| Crystal | Space group | Theory | Result | observed |
|---|---|---|---|---|
| Ge2NbOF7 | Pc | hybrid DFT (HSE06) | calculated minimum vertical gap between the valence and conduction bands 4.65 eV; bandgap calculated with spin–orbit coupling (SOC) 4.60 eV | - |
| Sr4Bi2ScInO12 | P-1 | hybrid DFT (HSE06) | calculated minimum vertical gap between the valence and conduction bands 2.95 eV; bandgap calculated with spin–orbit coupling (SOC) 2.96 eV | - |
| thiogallate-type CdAl2S4 | - | hybrid DFT (HSE06) | calculated minimum vertical gap between the valence and conduction bands 4.01 eV | band gap 3.82 eV (single crystal, 295 K, transmittance and reflectance) |
| ZnAl2GeN4 | I-4 | hybrid DFT (HSE06) | calculated minimum vertical gap between the valence and conduction bands 4.10 eV | - |
| GdAg8Ga7O8S8 | P1 | hybrid DFT (HSE06) | calculated minimum vertical gap between the valence and conduction bands 1.61 eV | - |
| ScInHfO5 | Pnma | hybrid DFT (HSE06) | calculated minimum vertical gap between the valence and conduction bands 4.03 eV; bandgap calculated with spin–orbit coupling (SOC) 4.01 eV; theoretical density 6.96 g/cm3; energy relative to competing phases 153 meV per atom | - |
| BaTe2 | I4/mcm | hybrid DFT (HSE06) | calculated minimum vertical gap between the valence and conduction bands 1.94 eV; bandgap calculated with spin–orbit coupling (SOC) 1.06 eV | - |
| PbTi2O5 | Pmmn | r2SCANh | calculated minimum vertical gap between the valence and conduction bands 3.79 eV; bandgap calculated with spin–orbit coupling (SOC) 3.56 eV; theoretical density 5.81 g/cm3; energy relative to competing phases 40 meV per atom | - |
| SrPbTe2 | P4/mmm | hybrid DFT (HSE06) | calculated minimum vertical gap between the valence and conduction bands 1.54 eV; bandgap calculated with spin–orbit coupling (SOC) 0.52 eV | - |
| K2MgGeS4 | Fddd | hybrid DFT (HSE06) | calculated minimum vertical gap between the valence and conduction bands 3.97 eV | - |
| CsMg2(BF4)5 | R3m | DFT (r2SCAN) | calculated minimum vertical gap between the valence and conduction bands 6.34 eV | - |
| TlCa2V3O10 | P2_1/m | hybrid DFT (HSE06) | calculated minimum vertical gap between the valence and conduction bands 4.15 eV; theoretical density 3.91 g/cm3; energy relative to competing phases -13 meV per atom | - |